{"compound": "InSiSe3", "space_group": "P-31m, No. 162", "method": "HSE06", "V/N [Å3/atom]": 28}
{"compound": "molybdenum dioxide", "space_group": "Pnma, No. 62", "method": "r²SCAN+U", "V/N [Å3/atom]": 12, "observed": "MoO2 (P21/c): volume = 10.96 Å³/atom (diffraction)"}
{"compound": "LaNiSb", "space_group": "F-43m, No. 216", "method": "r2SCAN", "V/N [Å3/atom]": 24}
{"compound": "Sr6ZrSe8", "space_group": "Fm-3m, No. 225", "method": "r²SCAN+rVV10", "V/N [Å3/atom]": 31}
{"compound": "strontium arsenate", "space_group": "R-3m, No. 166", "method": "HSE06", "V/N [Å3/atom]": 14}
{"compound": "Heusler MgNi2In", "space_group": "Fm-3m, No. 225", "method": "r2SCAN", "V/N [Å3/atom]": 14}
{"compound": "CuAl2AsSe2", "space_group": "I-4m2, No. 119", "method": "r2SCAN", "V/N [Å3/atom]": 22}
{"compound": "NaCr3O8", "space_group": "C2/m, No. 12", "method": "r²SCAN+U", "V/N [Å3/atom]": 13}
{"compound": "Ag2MgSiSe3S", "space_group": "P1", "method": "r2SCAN", "V/N [Å3/atom]": 24}
{"compound": "Hf3Cr2Ga6", "space_group": "Pmmn, No. 59", "method": "r2SCAN", "V/N [Å3/atom]": 17}
{"compound": "IrAsTe", "space_group": "P213", "method": "r2SCAN", "V/N [Å3/atom]": 20}
{"compound": "Sc2AsO2", "space_group": "I4/mmm", "method": "r2SCAN", "V/N [Å3/atom]": 15}